{"formula": "SnMoS4", "case": "two-dimensional structure", "xc": "RPBE", "work function [eV]": 5.70}
{"formula": "BiAgCl4", "case": "two-dimensional structure, +1% uniaxial strain along a shortest lattice vector", "xc": "GGA-PBEsol", "electron effective mass [m_e]": 0.54}
{"formula": "AlGaIn2N4", "sg": "P3m1", "case": "+1% biaxial strain in the (11-20) plane", "xc": "PET-OMAD-S (machine-learned potential)", "volume [Å³/atom]": 13.3}
{"formula": "NaRbHI", "sg": "P4mm", "xc": "HSE06@PBE", "calculated band gap [eV]": 4.26}
{"formula": "NbKO3", "sg": "P4mm", "xc": "GW (G₀W₀@PBE)", "calculated band gap [eV]": 2.81}
{"formula": "ScSb3Se3Te3", "case": "two-dimensional structure", "xc": "GGA-PBEsol", "electron affinity [eV]": 4.51}
{"formula": "NbPb2ScO6", "sg": "Amm2", "case": "-1% biaxial strain in the (001) plane", "xc": "WC", "calculated band gap [eV]": 2.59, "experiment": "unstrained NbPb2ScO6 (alloy, Pm-3m): band gap = 3.2 eV (optical absorption edge)"}
{"formula": "AlGa3P2As2", "sg": "Pmm2", "case": "+1% uniaxial strain along [001]", "xc": "GGA-PBE", "longest distance from Al to its first shell of neighbours [Å]": 2.464, "mean transverse strain [%]": -0.296}
{"formula": "MnKRb2F7", "sg": "P4/mbm", "xc": "PBE+U", "volume [Å³/atom]": 18.0}
{"formula": "Sn2Ni2Sr", "sg": "P4/nmm", "xc": "GGA-PBE", "magnetic moment [μB/atom]": 0.00}
{"formula": "KI", "sg": "Fm-3m", "xc": "HSE", "calculated smallest direct gap [eV]": 4.969, "experiment": "band gap = 6.0 eV (rocksalt)"}
{"formula": "Cr2PBr2I", "sg": "Pmm2", "case": "+1.5% shear strain between [100] and [001]", "xc": "LDA", "density of states within about 0.2 eV of the Fermi level [states/eV per atom]": 0.309, "spin polarisation near the Fermi level [%]": 99.99, "largest spin moment on one atom [μB]": 3.587}
{"formula": "alpha-quartz GeO2", "xc": "revPBE", "volume [Å³/atom]": 14.9, "experiment": "volume = 13.53 Å³/atom (diffraction)"}
{"formula": "GaS", "sg": "R3m", "case": "+3.6% uniaxial strain along [0001]", "xc": "PBE+D3(BJ)", "electron effective mass [m_e]": 0.48}
{"formula": "TiHf2N3", "sg": "I4/mmm", "case": "+3% shear strain between [110] and [001]", "xc": "GGA-PBE", "density of states within about 0.2 eV of the Fermi level [states/eV per atom]": 0.338, "energy relative to the unstrained cell [meV/atom]": 4.001, "shear stress [GPa]": 3.741}
{"formula": "TiSi2O6", "sg": "C222", "xc": "PBE0", "calculated band gap [eV]": 6.81}
{"formula": "Ga3CdZn2Sc3O12", "sg": "Cm", "case": "-1% uniaxial strain along [010]", "xc": "PET-OMAD-S (machine-learned potential)", "energy relative to the unstrained cell [meV/atom]": 0.590, "uniaxial stress, positive in tension [GPa]": -1.641}
{"formula": "CoGe", "sg": "Pm-3m", "xc": "MS2", "density of states within about 0.2 eV of the Fermi level [states/eV per atom]": 0.248, "mean Fermi velocity [10⁵ m/s]": 8.057, "spin polarisation near the Fermi level [%]": 24.29, "largest spin moment on one atom [μB]": 0.918}
{"formula": "AlInSb2", "sg": "R3m", "xc": "GGA-PBE", "lowest optical phonon at the zone centre (negative if imaginary) [cm⁻¹]": 40.87}
{"formula": "hexagonal Pd2Ge", "sg": "P-62m", "xc": "WC", "density of states within about 0.2 eV of the Fermi level [states/eV per atom]": 0.236}
{"formula": "wurtzite MgTe", "case": "-2.4% biaxial strain in the (0001) plane", "xc": "GGA-PBEsol", "strain normal to the (0001) plane [%]": 2.203}
{"formula": "InAlZr4N2", "sg": "P-6m2", "xc": "r²SCAN", "volume [Å³/atom]": 16.9}
{"formula": "MoTa", "sg": "Cmmm", "xc": "r²SCAN", "density of states within about 0.2 eV of the Fermi level [states/eV per atom]": 0.688, "mean Fermi velocity [10⁵ m/s]": 6.802}
{"formula": "IrPdCoFe", "sg": "Pmmm", "xc": "BLYP", "density of states within about 0.2 eV of the Fermi level [states/eV per atom]": 1.084, "mean Fermi velocity [10⁵ m/s]": 3.173, "spin polarisation near the Fermi level [%]": 7.52, "largest spin moment on one atom [μB]": 2.690}
{"formula": "HfZr2GeO8", "sg": "Imm2", "xc": "HSE", "calculated smallest direct gap [eV]": 3.725}
{"formula": "HgCd7S8", "sg": "Cm", "xc": "GGA-PBEsol", "calculated band gap [eV]": 0.85}
{"formula": "PtPbS4", "sg": "P-3m1", "xc": "PBE+D3(BJ)", "volume [Å³/atom]": 20.1}
{"formula": "SnSi3Ge4", "sg": "P-4m2", "xc": "GFN1-xTB (tight binding)", "lowest optical phonon at the zone centre (negative if imaginary) [cm⁻¹]": 40.66}
{"formula": "AgCuAu2Sn2", "sg": "Cmcm", "case": "+1.2% biaxial strain in the (001) plane", "xc": "GGA-PBE", "remark": "doubtful", "energy relative to the unstrained cell [meV/atom]": 1.732}
{"formula": "GeSiO4", "sg": "F-43m", "xc": "PBE+U", "volume [Å³/atom]": 19.2}
{"formula": "wurtzite GaAs", "sg": "P63mc", "case": "on the lattice of AlAs", "xc": "PBE+D3", "bulk modulus [GPa]": 71, "experiment": "unstrained GaAs (F-43m): bulk modulus = 75.3 GPa (293 K)"}
{"formula": "BaSrHf2O6", "sg": "P4/mmm", "case": "+2% uniaxial strain along [110], other dimensions held", "xc": "GGA-PBE", "remark": "doubtful: the cells may differ in a second way, such as a distortion that only some of them made, so their differences needn't come from the stated change", "mean distance to the nearest neighbour [Å]": 2.252, "shortest distance from Sr to its first shell of neighbours [Å]": 2.819, "longest distance from Sr to its first shell of neighbours [Å]": 3.098}